Computed values

Formula	Symmetry	System	Theory	Remark	Result	measured
rhombohedral Al₄C₃	-	-1% [11̄00] uniaxial strain	DFT (LDA)	-	volume 11 Å^3/atom	unstrained Al4C3 (R-3m): volume = 11.42 Å³/atom (diffraction)
monoclinic GaNb₁₀Ge	C2/m, #12	-	DFT-PBEsol	-	density of states within about 0.4 eV of the Fermi energy 0.858 states/eV per atom; G_H 51.33 GPa; E_VRH 140.7 GPa; max. Γ phonon freq. (computed cell) 248.5 cm⁻¹; alloy formation enthalpy from the Cmmm parent compounds Nb₅Ge and Nb₅Ga -1.308 meV per atom; ν (Hill average) 0.370	-
Mg2CdHgTe4	I-4	-	BEEF-vdW	-	elastic-constant Debye temperature T_D 158.0 K	-
monoclinic MoNa₂O₂S₂	C2/c, #15	-	DFT-PBEsol	doubtful: it relaxed to a cell whose proportions differ from the given one's by over 8%	lowest ω_opt(Γ) (< 0 if imaginary) 18.58 cm⁻¹; one-third of the trace of the high-frequency dielectric tensor 4.114; long-wavelength index of refraction (isotropic average) 2.028	-
tetragonal Bi₂LaO₄Br	P4/mmm, #123	-1.6% [100] uniaxial strain	r2SCAN+D3(BJ)-ATM	-	calculated min. direct gap 2.240 eV	-
half-Heusler InLiGe	F4̄3m, #216	-	r2SCAN+D3(BJ)	-	volume 21 Å^3/atom	-
Ge5SSe2Te2	I4mm	-	DFT-PBEsol	doubtful: the gap is so narrow that the bands may be inverted	electron band mass 0.18 m_e	-
trigonal Al₂Zn₂MgCa	P3̄m1, #164	at the lattice parameters of BaMgZn₂Al₂	DFT-HSE06	-	calculated bandgap energy 0.0 eV	-
monoclinic Sn₂Ge₃C	Cm, #8	-	HSE12s	-	density of states within about 0.2 eV of the Fermi energy 0.020 states/eV per atom	-
PdPtIn2	Fm-3m	on the lattice of PdNiIn2	HSE12s	-	calculated bandgap energy 0.0 eV	-
hexagonal AlZnTi₄N₂	P6̄m2, #187	-	DFT-r2SCAN	-	density of states within about 0.2 eV of the Fermi energy 0.406 states/eV per atom	-
Fe2Al3Ga	C2	-1% biaxial strain in the (001) plane	DFT-r2SCAN	-	calculated min. direct gap 0.732 eV	-